NiAs-type TiSb (P63/mmc): calculated and measured properties

Formation energy: calculated: rev-vdW-DF2 -0.477 eV/atom; r2SCAN+rVV10 -0.58 eV/atom; DFT-PBE -0.469 eV/atom; DFT-PBEsol -0.506 eV/atom; rSCAN -0.575 eV/atom; DFT-r2SCAN -0.568 eV/atom; DFT (LDA) -0.523 eV/atom | lab: -126.6 kJ/mol, or -0.6561 eV/atom (formation enthalpy, powder, 298 K, high-temperature direct synthesis calorimetry); -140.6 kJ/mol, or -0.7286 eV/atom (formation enthalpy, combustion calorimetry)
Lattice constant a: calculated: DFT-PBEsol 3.981 Å; DFT-r2SCAN 4.062 Å; DFT-PBE 4.051 Å | lab: 4.115 Å (B8_1)
Volume: calculated: DFT-HSE06 21.6 Å³/atom; r2SCAN+SOC 22.03 Å³/atom; revTPSS 21.8 Å³/atom; DFT-r2SCAN 22.05 Å³/atom; DFT (LDA) 20.83 Å³/atom; BEEF-vdW 22.33 Å³/atom; DFT-PBE 22.2 Å³/atom; DFT-PBEsol 21.31 Å³/atom; r2SCAN+rVV10 21.81 Å³/atom; rev-vdW-DF2 21.83 Å³/atom; SevenNet-l3i5 (machine-learned potential) 22.2 Å³/atom; PET-OMat-S (machine-learned potential) 22.33 Å³/atom; rSCAN 21.9 Å³/atom | lab: 22.91 Å³/atom (diffraction)